{"formula": "copper tin tungsten selenide Cu₆SnWSe₈", "sg": "No. 216", "case": "Seᵢ, under the most favorable growth conditions for the defect", "xc": "r²SCAN with HSE06 band edges", "remark": "further charges may be stable", "formation energy with Fermi level in mid gap [eV]": 2.11}
{"formula": "Sr₃B₂S₆", "sg": "No. 15", "xc": "DFT (r2SCAN)", "volume [Å³ per atom]": 23.4, "observed": "volume = 23.05 Å³/atom (diffraction)"}
{"formula": "Ba₇FeB₆O₁₈", "sg": "No. 2", "xc": "DFT (r2SCAN)", "net moment [μB per atom]": 0.12}
{"formula": "magnesium mercury telluride Mg₃HgTe₄", "sg": "No. 215", "case": "Mg_Hg, under the most favorable growth conditions for the defect", "xc": "r²SCAN+rVV10 with HSE06 band edges", "formation energy with Fermi level in mid gap [eV]": -0.05}